At the MACE-MPA-0 (machine-learned potential) level, PbAs2Sb2O9 in I4/mmm shows an average volume per atom of 15.1 Å³ per atom.

At the hybrid DFT (HSE06) level, ordered Sb$_{2}$S$_{1.5}$Se$_{1.5}$ in P2$_{1}$/m (-0.5% isotropic strain within the (001) plane) shows a calculated VBM–CBM gap of 1.36 eV. Experiment gives Sb2S1.5Se1.5 (alloy, Pnma) a band gap of 1.33 eV (nanostructure, optical absorption).